anti-Ruddlesden–Popper Ca₄As₂O in I4/mmm was studied in HSE, where its mass density equals 3.406 g/cm3, its average nearest-neighbour interatomic distance equals 2.574 Å, its cell length a equals 4.538 Å, its unit cell dimension c equals 15.44 Å and its average distance from the As site to its 9 nearest neighbors equals 3.153 Å. In experiments on it, a = 4.537 Å.